Calculated properties

When Cl2H6Mg3O6Pd [C2/m, no. 12] is calculated with r2SCAN+rVV10, the bulk modulus is 44 GPa. When Cs3Bi2V3O12 [Cc] is calculated with DFT-r2SCAN, the formation energy is -2.25 eV per atom. When Ca2FGa2InO12Si3 [P21/m, no. 11] is calculated with DFT-r2SCAN, the volume is 11.6 Å³ per atom. When Ba2HP3Sr3(201) [C2/m, no. 12] is calculated with DFT-r2SCAN, the surface energy is 0.64 J/m². We ran r2SCAN+rVV10 on Be4Se3Te [P-43m, no. 215] (temperature: 300, grain: 20) and found that its lattice thermal conductivity along c at 300 K by the Boltzmann equation in r2SCAN is 49.63 W/(m K). When GeSe2 [P21/c, no. 14] is calculated with r2SCAN+rVV10, the shear modulus is 8 GPa and the Young's modulus is 21 GPa. As measured, GeSe2 (amorphous) has a shear modulus of 11 GPa and a Young's modulus of 27.5 GPa. We ran DFT-HSE06 on Ca2GeO6Ti [R3, no. 146] and found that its calculated least direct gap is 5.05 eV, its calculated band gap with spin-orbit coupling is 5.02 eV, its density is 4.17 g/cm³ and its energy above competing phases is 88 meV/atom. When Ni3Pt [P63/mmc, no. 194] is calculated with DFT-r2SCAN, the largest atomic moment is 0.90 μB, the magnetisation is 0.70 T, the size of the spin polarisation at Fermi level is 66 % and the lead of parallel spins over the best other order is 48 meV per magnetic atom. As measured, Ni0.75Pt0.25 (alloy) has a saturation moment per atom of 0.44 μB. We ran DFT-r2SCAN on CrWO4 [C2/m] and found that its formation energy is -2.35 eV per atom. We ran DFT-HSE06 on Al2AuRbTe4 [C2/c, no. 15] and found that its calculated least direct gap is 2.55 eV. When Co3FeLu2(100) [P4332, no. 212] is calculated with DFT-r2SCAN, the work function is 3.35 eV. When As3Ga4LiTe2 [I-4m2, no. 119] (bands: hse06, direction: fastest, kelvin: 300, field: 100, length: 50) is calculated with ensemble Monte Carlo (on r2SCAN's valleys corrected by HSE06), the electron mobility along the field by Monte Carlo is 2500 cm²/(V s). We ran DFT-HSE06 on LiBO2 [P21] and found that its calculated band gap is 7.15 eV. When LiBO2 (P21/c) is measured, the optical gap is 7.56 eV (vacuum-UV transmission cutoff). We ran DFT-r2SCAN on Al2O6Te [Pbcn, no. 60] and found that its volume is 9.5 Å³ per atom. When PtSSi [Pbca, no. 61] is calculated with DFT-HSE06, the calculated least direct gap is 2.06 eV and the calculated band gap with spin-orbit coupling is 1.89 eV. We ran DFT-r2SCAN on CsRbBi2 [P21] and found that its shear modulus is 4 GPa and its Young's modulus is 10 GPa.